{"formula": "MgHfO3", "sg": "P4mm, no. 99", "xc": "MACE-MPA-0+D3(BJ) (machine-learned potential)", "cell volume per atom [Å³/atom]": 13.9}
{"formula": "MgLaCrO4", "sg": "P4/nmm, no. 129", "xc": "PBE+U", "cell volume per atom [Å³/atom]": 12.2}
{"formula": "Mn2IrCo", "sg": "C2/m, no. 12", "xc": "PET-OMat-S (machine-learned potential)", "remark": "not the ground state", "cell volume per atom [Å³/atom]": 11.7}
{"formula": "C", "sg": "Fd-3m", "case": "-1% biaxial strain in the (001) plane", "expt.": "unstrained C (Fd-3m): volume 5.67 Å³/atom (293 K, diffraction)", "xc": "r2SCAN", "cell volume per atom [Å³/atom]": 5.6}
{"formula": "InP", "case": "+1% [111] uniaxial strain", "expt.": "unstrained InP (F-43m): volume 25.27 Å³/atom (diffraction)", "xc": "GFN1-xTB (tight binding)", "cell volume per atom [Å³/atom]": 26.8}
{"formula": "CsAgO", "sg": "I4/mmm, no. 139", "expt.": "volume 26.96 Å³/atom (diffraction)", "xc": "PBE+D4", "cell volume per atom [Å³/atom]": 27.6}
{"formula": "Sc5BN6", "sg": "P3m1, no. 156", "xc": "PBEsol", "cell volume per atom [Å³/atom]": 12.9}
{"formula": "PtTa4C4Sn", "sg": "P3m1, no. 156", "case": "at 3 GPa", "xc": "LAK", "cell volume per atom [Å³/atom]": 16.0}